{"formula": "Na2AgBi", "sg": "Cmcm", "xc": "r²SCAN+rVV10", "volumetric mass density [g/cm3]": 5.63, "E_hull (compound itself excluded from the hull) [meV per atom]": 10, "E_coh [eV atom⁻¹]": 2.33}
{"formula": "KTlTa2O6", "sg": "Fm-3m", "xc": "DFT (r2SCAN)", "ΔEf [eV atom⁻¹]": -2.65}
{"formula": "TiMo2C2", "sg": "R-3m", "xc": "isotropic Eliashberg theory in r²SCAN", "r2SCAN-based critical temperature within the isotropic Migdal–Eliashberg formalism [K]": 12.8}
{"formula": "MgFeScO4", "sg": "P4122", "xc": "r²SCAN+U", "calculated VBM–CBM gap [eV]": 3.07}
{"formula": "Sc4NiIr2", "sg": "R-3m", "xc": "DFT (r2SCAN)", "principal plasma energy ratio ħω_p,mid/ħω_p,max": 1, "solar absorptance of a flat surface [%]": 47, "visible light transmittance of a film 10 nm thick [%]": 35, "Q_LSP (−ε′/ε″) at 800 nm": 0.00, "reflectance at 800 nm [%]": 57, "reflectance difference between polarizations at 800 nm [points]": 1}
{"formula": "Sc5TiB8O2(001) slab", "sg": "P2/m", "xc": "DFT (r2SCAN)", "electron work function [eV]": 4.21}
{"formula": "Gd3Si2B2", "sg": "Immm", "xc": "DFT (r2SCAN)", "remark": "the magnetic order is undecided", "magnetization M [μ_B/atom]": 3.26}
{"formula": "Lu2CrThO8", "sg": "P-42m", "xc": "hybrid DFT (HSE06)", "calculated minimum direct band gap [eV]": 3.59}
{"formula": "Ac2S3 (actinium(III) sulfide)", "sg": "R-3c", "case": "(11-20) slab", "xc": "DFT (r2SCAN)", "γ_surf [J m-2]": 0.70}
{"formula": "V3B4", "sg": "Immm", "xc": "DFT (r2SCAN)", "intraband plasma energy at the r2SCAN level [eV]": 4.97, "line resistivity at 8 nm linewidth and 300 K (square cross-section, r2SCAN) [micro-ohm cm]": 18.4, "ρph(77 K) from Ziman's formula with r2SCAN [micro-ohm cm]": 0.37, "τ_Drude (300 K, r2SCAN) [fs]": 19.5, "temperature coefficient of resistivity (TCR) due to electron-phonon scattering at 300 K [% per K]": 0.493, "r2SCAN electrical resistivity anisotropy ratio (max/min)": 1.31}
{"formula": "K3Pb5ThF17", "sg": "P1", "xc": "DFT (r2SCAN)", "ΔEf [eV atom⁻¹]": -3.04}
{"formula": "perovskite lanthanum lutetium oxide", "xc": "hybrid DFT (HSE06)", "calculated VBM–CBM gap [eV]": 6.36, "experimental value": "optical gap 5.6 eV (at an unstated temperature, on a single crystal)"}
{"formula": "calcite-type scandium orthoborate", "case": "temperature: 300", "xc": "DFT (r2SCAN)", "c-axis phonon thermal conductivity κph at T = 300 K (Boltzmann transport equation, r²SCAN meta-GGA) [W/m·K]": 17.17, "phonon thermal conductivity divided by linear expansion coefficient at 300 K from r2SCAN [MW/m]": 3.62, "experimental value": "thermal conductivity 23 W/(m K) (along c, 300 K, absolute steady-state longitudinal heat flow)"}
{"formula": "Sr10Mg5W3Mo2O30", "sg": "I4/m", "xc": "DFT (r2SCAN)", "ΔEf [eV atom⁻¹]": -2.97}
{"formula": "GaGe2Si2As", "sg": "P3m1", "xc": "DFT (r2SCAN)", "volumetric mass density [g/cm3]": 4.40, "E_hull (compound itself excluded from the hull) [meV per atom]": 30, "E_coh [eV atom⁻¹]": 3.92}
{"formula": "MoRuGe(111) slab", "sg": "F-43m", "xc": "r²SCAN+rVV10", "γ_surf [J m-2]": 2.49}
{"formula": "Sc3Mg2AlB12", "sg": "P6/mmm", "xc": "DFT (r2SCAN)", "ΔEf [eV atom⁻¹]": -0.52}
{"formula": "Sr4Bi3SbO12", "sg": "P-1", "xc": "DFT (r2SCAN)", "compression modulus [GPa]": 127}
{"formula": "AgPdCrO4", "sg": "Pnma", "xc": "r²SCAN+U", "maximum local magnetic moment [Bohr magnetons]": 2.40, "saturation magnetization [T]": 0.00, "energy of the lowest non-ferromagnetic order relative to the ferromagnetic state [meV per magnetic atom]": -1}
{"formula": "SbOCl2", "sg": "Cm", "xc": "HSE06+D3", "calculated minimum direct band gap [eV]": 2.34, "calculated energy gap including spin-orbit interaction [eV]": 2.12, "volumetric mass density [g/cm3]": 3.89, "E_hull (compound itself excluded from the hull) [meV per atom]": 197}
{"formula": "NaCa2ScO4", "sg": "Cmmm", "case": "temperature: 300, grain: 20", "xc": "Boltzmann equation in r²SCAN", "isotropic average of the lattice thermal conductivity tensor at 300 K (Boltzmann transport, r2SCAN meta-GGA) [W/m·K]": 10.47, "κ_lat along the lowest-conductivity axis (T = 300 K, BTE, r²SCAN) [W/m·K]": 9.30, "κL,max/κL,min at 300 K (r2SCAN, BTE)": 1.33, "r2SCAN Boltzmann-equation mean phonon linewidth relative to frequency at 300 K [%]": 1.87, "Wigner coherence term as a fraction of the total lattice thermal conductivity at 300 K (r2SCAN, Boltzmann transport) [%]": 4.01, "direction-averaged κL (r2SCAN, 300 K, 20 nm grains) [W/m·K]": 4.5}
{"formula": "Ba2RuO5", "sg": "I4mm", "case": "temperature: 300", "xc": "Boltzmann equation in the hybrid HSE06", "orientationally averaged κph at T = 300 K from the BTE with HSE06 force constants [W/m·K]": 1.46, "κL along the lowest-κ direction at 300 K (HSE06, BTE) [W/m·K]": 1.36, "κL anisotropy (max/min) at 300 K from the HSE06 phonon BTE": 1.11, "mean relative phonon linewidth at 300 K (BTE, HSE06) [%]": 5.32, "relative coherence contribution to the lattice thermal conductivity at 300 K (BTE, HSE06) [%]": 13.17}
{"formula": "InSbSe3", "sg": "Pnma", "case": "(001) surface", "xc": "r²SCAN+rVV10", "E_vac − E_VBM [eV]": 5.76}
{"formula": "L11 PtAg", "sg": "R-3m", "xc": "DFT (r2SCAN)", "calculated VBM–CBM gap [eV]": 0.00}